crystal  symmetry  method  V/N [A^3/atom]  measured
Ca3WO6  R3, rhombohedral  r²SCAN+U  13.3  Ca3WO6 (P21/c): volume = 12.91 Å³/atom (diffraction)
KCuSc2S4  Cmcm, orthorhombic  r2SCAN meta-GGA  20.2  -